{"compound": "InGaAl8As8Sb2", "space_group": "Pm", "method": "LAK", "volume [Å³/atom]": 26}
{"compound": "zircon-type hafnium(IV) silicate", "method": "MS2", "volume [Å³/atom]": 11, "experimental value": "volume 10.73 Å³/atom (diffraction)"}
{"compound": "HfZr5C3O2", "space_group": "Cm", "method": "DFT-PBEsol", "volume [Å³/atom]": 13}
{"compound": "SnPbTi2O6", "space_group": "I4mm", "method": "DFT-HSE06", "volume [Å³/atom]": 14}